According to DFT (r2SCAN), a neutral O vacancy (next to 1 Li and 3 Mn) in Li2Mn3NbO8 [C2/m] (28-atom cell) (remark: doubtful: the moment doesn't fit the electron count, so bands are partly filled on this k-mesh) has a net spin moment of the cell of 7.333 μB and a largest spin moment on one atom of 3.704 μB. In the lab, BaZrO3 (Pm-3m) shows a volume of 14.73 Å³/atom (diffraction). According to DFT (PBE), cubic BaZrO3 [Pm-3m] has a volume of 15.1 Å³ per atom. According to DFT (PBEsol), a (001) slab of orthorhombic Co2P [Pnma] (film thickness 6.5 Å) has a computed band gap of 0.00 eV. According to DFT (PBE), the point defect Sn_In (next to 1 P and 3 Sb) in rhombohedral ordered InP0.5Sb0.5 [R3m] (doped with 12.5% tin) has a density of states within about 0.4 eV of the Fermi level of 0.165 states/eV per atom. In the lab, Cu (Fm-3m) shows a volume of 11.50 Å³/atom (diffraction). At the DFT (PBEsol) level, hcp Cu shows a volume of 11.5 Å³ per atom. According to vdW-DF-C09, trigonal ordered W0.25Mo0.75S0.75Se1.25 [P3m1] has a computed widest gap near the Fermi level of 0.258 eV and a computed gap between filled and empty levels of 0.258 eV. At the DFT (PBEsol) level, the point defect F_O (4-fold site) in rhombohedral Sc3PO7 [R3m] (doped with 7.14% fluorine) shows a net spin moment of the cell of 1 μB and a largest spin moment on one atom of 0.127 μB. According to MACE-MPA-0 (machine-learned potential), Ru2GeSi [P21] has a volume of 13.9 Å³ per atom.